Simulation summary

When YCoH₆ (No. 166) is calculated with rVV10, the mean electron effective mass is 0.71 electron masses. When ordered Ge₀.₈₇₅Si₀.₁₂₅ (No. 8) is calculated with DFT (r2SCAN), the lowest optical phonon at the zone centre (negative if imaginary) is 67.44 cm⁻¹. When IrCu (No. 166) is calculated with MS2, the density of states within about 0.2 eV of the Fermi level is 1.110 states/eV per atom and the mean Fermi velocity is 3.929 10⁵ m/s. We ran DFT-PBEsol on Ti₄TaV₃Mn₂ (No. 38) (remark: without LO-TO splitting) and found that its highest zone-center phonon frequency is 309 cm⁻¹. We ran DFT-PBEsol on Sc₃IrRh₂Ga₃ (No. 189) and found that its resistivity at 300 K is 37.9 μΩ cm. When Sc₆Bi₂SbS₃ (No. 12) (uniaxial strain ε = -0.8% along [010]) is calculated with hybrid DFT (HSE06), the density of states within about 0.4 eV of the Fermi level is 0.378 states/eV per atom, the energy relative to the unstrained cell is 0.470 meV/atom and the uniaxial stress, positive in tension is -0.889 GPa. We ran DFT-PBEsol on GaAl4N5 (I4/m) and found that its lowest optical phonon at the zone centre (negative if imaginary) is 236.2 cm⁻¹, its mean electronic relative permittivity is 5.612, its mean lattice thermal conductivity at 300 K is 28.11 W/(m K), its lattice thermal conductivity across the c axis at 300 K is 28.38 W/(m K), its lattice thermal conductivity along the c axis at 300 K is 27.56 W/(m K) and its mean lattice thermal conductivity at 300 K with a single isotope of each element is 28.28 W/(m K). When V₅Cu (No. 65) is calculated with hybrid DFT (HSE06), the lowest optical phonon at the zone centre (negative if imaginary) is 140.9 cm⁻¹. We ran DFT-PBEsol on antiperovskite Ti₃AlC ((001) biaxial strain, ε = -1.2%) and found that its density of states within about 0.2 eV of the Fermi level is 0.574 states/eV per atom, its energy relative to the unstrained cell is 5.132 meV/atom and its mean in-plane stress, positive in tension is -4.949 GPa. When β-ZrSi (uniaxial strain ε = +2.4% along [010]) is calculated with HISS (remark: without LO-TO splitting), the highest zone-center phonon frequency is 409 cm⁻¹. When SrSn₅Te₆ (No. 12) is calculated with PET-OMat-S (machine-learned potential), the bulk modulus is 36 GPa. We ran DFT (r2SCAN) on CuGePS (No. 160) (+2.25% shear, axes [1-100] and [11-20]) and found that its lowest optical phonon at the zone centre (negative if imaginary) is 76.37 cm⁻¹. When SiGe4C (P3m1) is calculated with HSEsol, the volume is 18.3 Å³ per atom. When AgInTe₂ (No. 121) ((110) biaxial strain, ε = +0.5%) is calculated with GW (G0W0 from r²SCAN), the computed band gap is 1.84 eV. As measured, unstrained AgInTe2 (I-42d) has a band gap of 0.96 eV. When Zn₅S₃TeSe (No. 1) is calculated with MACE-MPA-0 (machine-learned potential), the volume is 22.6 Å³ per atom. We ran SCAN+rVV10 on full-Heusler FeCo₂Ga (uniaxial strain ε = -1.5% along [111]) and found that its net magnetic moment is 1.26 μB per atom. In experiments on unstrained FeCo2Ga (Fm-3m), the saturation moment per atom is 1.292 μB. We ran rSCAN on CaMgSeS (No. 38) (uniaxial strain ε = -2.4% along [010]) and found that its volume is 23.5 Å³ per atom. When HfAl₂ (No. 191) is calculated with hybrid DFT (HSE06), the density of states within about 0.4 eV of the Fermi level is 0.395 states/eV per atom. When LaInSi2 (P-3m1) (-1.5% biaxial strain in the (11-20) plane) is calculated with PET-OMAD-S (machine-learned potential), the lowest optical phonon at the zone centre (negative if imaginary) is 55.38 cm⁻¹. We ran PET-OMat-S+D3(BJ) (machine-learned potential) on Ga2SSeTe (Cm) and found that its formation energy is -0.50 eV per atom. When NbMoGe₄ (No. 12) is calculated with SevenNet-0 (machine-learned potential), the shear modulus (Hill average) is 42.10 GPa, the Young's modulus (Hill average) is 115.4 GPa, the Poisson's ratio (Hill average) is 0.370, the longitudinal speed of sound in a polycrystal is 5.007 km/s, the transverse speed of sound in a polycrystal is 2.273 km/s and the elastic Debye temperature is 301.0 K. We ran r²SCAN+SOC on Ir₂In₂B (No. 71) (external pressure of 3 GPa) and found that its density of states within about 0.2 eV of the Fermi level is 0.304 states/eV per atom. We ran GAM on ordered W₀.₅Mo₀.₅ (No. 65) and found that its formation energy is 0.00 eV per atom. We ran PET-MAD-S 1.6 (machine-learned potential) on ordered AlP₀.₂₅As₀.₇₅ (No. 25) (uniaxial strain ε = -4.5% along [001]) and found that its mean lattice thermal conductivity at 300 K is 58.51 W/(m K) and its mean lattice thermal conductivity at 300 K with a single isotope of each element is 58.51 W/(m K).